Simulation summary

chalcopyrite magnesium germanium phosphide, (110) surface plane, 6.1 Å film / rev-vdW-DF2 / IP 5.41 eV
ordered Ge₀.₅Si₀.₅O₂ (space group C222₁), (110) surface plane, 15.2 Å film / DFT-r2SCAN / IP 8.64 eV
InAl2P2As (space group Imm2), (100) surface, 8.0 Å film / DFT-PBE / IP 5.33 eV
3C-silicon carbide, (110) surface plane, 10.9 Å film, hydrogen-capped / optB88-vdW / IP 5.34 eV
LiAlS₂ (lithium aluminum disulfide) (space group R3m), (11-20) surface plane, 5.6 Å film / vdW-DF-cx / IP 6.07 eV
SnGeSSe (space group Pmc21), (110) surface, 11.7 Å film / DFT-PBE / IP 4.75 eV
cubic rubidium hexaiodoplatinate, (111) surface plane, 12.9 Å film / DFT-PBEsol / IP 5.40 eV
Al1 B1 N2, isolated sheet / HSE06@PBE / IP 6.29 eV
3R-WS2 (space group R3m), sheet, 2 layers / HSE06@PBE (remark: doubtful) / IP 5.56 eV [measured: WS2 (R3m): ionisation energy = 5.74 eV (film, 1 layer)]
epsilon-gallium telluride, isolated sheet, 3 layers / r²SCAN+D4 / IP 4.87 eV [measured: GaTe (C2/m): ionisation energy = 4.95 eV]
Al1 Cd1 In1 O4 (space group R3m), (11-20) surface plane, 5.0 Å film / DFT-PBE / IP 5.59 eV
wurtzite SiGe (space group P63mc), (11-20) surface, 9.9 Å film, hydrogen-capped / DFT-r2SCAN / IP 4.77 eV